Calculated properties

Formula	Symmetry	System	Theory	Remark	Result	observed
Y2InPb5 intermetallic	I4/mmm, #139	-	MACE-MPA-0 (machine-learned potential)	-	lowest zone-center optical phonon frequency (negative if imaginary) 25.28 1/cm	-
MnSi	P63/mmc	started as NiAs type	PBEsol	-	calculated energy gap 0.00 eV	MnSi (P213): band gap = 0 eV (a metal, no gap)
BiScO3	P3m1	-	LAK	-	harmonic mean of the directional hole effective masses 0.547 m_e	-
In4TeSeS2	P3m1	P3m1 order with 0% unlike pairs	LDA	doubtful: it includes the strain energy of another functional's geometry	E_rel (reference: P3m1 ordering, 25% unlike pairs) -1.424 meV atom⁻¹	-
RbKPtI6 (rubidium potassium platinum iodide)	F-43m, #216	-	PET-OMat-S (machine-learned potential)	-	cell volume per atom 41.9 Å^3/atom	-
Al5P3As2	R3m, #160	-	revPBE+D3(BJ)	doubtful: it includes the strain energy of another functional's geometry	E_f -0.43 eV/atom	-
TaNbN2 (tantalum niobium nitride)	P3m1, #156	-	PBEsol	-	near-Fermi-level density of states (DOS, window half-width ≈ 0.2 eV) 0.247 states/eV per atom; average Fermi velocity 3.302 10⁵ m/s	-
CoSO4	Cmcm	-	PBEsol	-	cell volume per atom 10.9 Å^3/atom	CoSO4 (Pnma): volume = 11.45 Å³/atom (diffraction)
Hg3SSeTe	P3m1, #156	-	Stillinger-Weber (force field)	-	compression modulus 51 GPa	-
NaCl-type indium(III) arsenide	-	-	r2SCAN	without LO-TO splitting	top zone-centre optical mode 114 1/cm	InAs (F-43m): highest zone-centre phonon = 221.8 cm⁻¹ (polycrystal, 295 K, micro-Raman)
Cs2LiBiBr6 (cesium lithium bismuth bromide)	P4/mmm, #123	-	revPBE+D3(BJ)	-	E_f -1.55 eV/atom	-
W2PtAl5 intermetallic	P4/mmm, #123	-	MACE-MPA-0 (machine-learned potential)	-	compression modulus 185 GPa	-
Mg4ZnS5 (magnesium zinc sulfide)	C2/m, #12	-	PBE	-	calculated minimum direct energy gap 2.101 eV	-
zinc arsenide	Ia-3, #206	-	B3LYP	doubtful: the step to a band edge, which was taken from another method's bands, may not hold here	calculated energy gap 0.90 eV	Zn3As2 (α): band gap = 0.93 eV (298 K)
otavite (cadmium carbonate)	-	-	PBE	-	c33 93.92 GPa; c44 28.93 GPa; isotropic Poisson ratio (VRH) 0.341; isotropic aggregate VP 5.255 km s⁻¹; polycrystalline transverse sound velocity 2.583 km s⁻¹; θD from elastic constants 377.3 K	-
Rb2CaH4 (rubidium calcium hydride)	I4/mmm, #139	-3% (110) biaxial strain, out-of-plane dimension fixed	PBEsol	without LO-TO splitting	top zone-centre optical mode 1252 1/cm	-
BST50	P4/mmm, #123	-	PBEsol	-	average high-frequency dielectric constant 6.562; mean long-wavelength refractive index 2.562; optical birefringence (extraordinary minus ordinary) 0.002	Ba0.5Sr0.5TiO3 (alloy, Pm-3m): electronic permittivity = 5.43 (298 K, square of refractive index, film deposited at 25% OMR, refractive index squared), refractive index = 2.45 (film, at 470 nm, 298 K)
FeCoO2 (iron cobalt oxide)	P3m1, #156	-	MACE-MPA-0 (machine-learned potential)	-	lowest zone-center optical phonon frequency (negative if imaginary) 47.49 1/cm	-
Ga2BAs3	P3m1, #156	-	PBE	-	c44 45.45 GPa; isotropic Poisson ratio (VRH) 0.227; hardness (Vickers, empirical estimate) 7.384 GPa; isotropic aggregate VP 5.216 km s⁻¹; polycrystalline transverse sound velocity 3.101 km s⁻¹; θD from elastic constants 374.1 K	-
HfGeTi2O8	Pmm2, #25	-3% (001) biaxial strain, out-of-plane dimension fixed	SCAN	-	me* 3.21 m_e	-
IrRhCu6 intermetallic	P-6m2, #187	(0001) plane strained biaxially by +1.6%	PET-OMat-S (machine-learned potential)	-	direction-averaged in-plane stress σip (positive for tension) 4.454 GPa	-
ZnIn2SiO6	R-3, #148	-	SevenNet-l3i5 (machine-learned potential)	-	compression modulus 142 GPa	-
FePtNi2 intermetallic	Pmma, #51	-	EAM (force field)	without LO-TO splitting	top zone-centre optical mode 290 1/cm	-
La2TiNiO6	P4/mmm	-	r2SCAN	doubtful	largest local spin magnetic moment μ_spin 1.575 μ_B	La2TiNiO6 (P21/c): ordered moment = 2.05 μB (for Ni, 1.5 K, neutron powder diffraction)